DFT results

According to r²SCAN+U, Lu6CoV5O22(O2) [#44] has a calculated E_g of 2.35 eV.

At the DFT-r2SCAN level, CaSn3Te4 [#214] shows a calculated E_g of 0.86 eV.

At the r²SCAN+D4 level, TiSiTe [#130] shows a calculated E_g of 0.00 eV.

At the r²SCAN+rVV10 level, Mg3In4 [#148] shows a calculated E_g of 0.00 eV.

According to HSE06 with spin-orbit coupling, CsRbPbS3 [P-1] has a calculated E_g of 2.45 eV.

At the DFT-r2SCAN level, ScInN2 [#166] shows a calculated E_g of 2.26 eV.

According to HSEsol, Al6CON4 [P21] has a calculated E_g of 4.98 eV.

According to DFT-HSE06, Zn2P2S6 [P-1] has a calculated E_g of 4.05 eV. When Zn2P2S6 (C2/m) is measured, the band gap is 3.5 eV.

At the evGW0 level, WMoTe4 [Pm] shows a calculated E_g of 1.12 eV.

According to DFT-HSE06, RbTiO3 [#12] has a calculated E_g of 4.81 eV.

According to r²SCAN+rVV10, Ac2TeSe [P63/mmc] has a calculated E_g of 0.00 eV.

At the optB86b-vdW level, CuAu7(SeO3)8 [#2] shows a calculated E_g of 0.72 eV.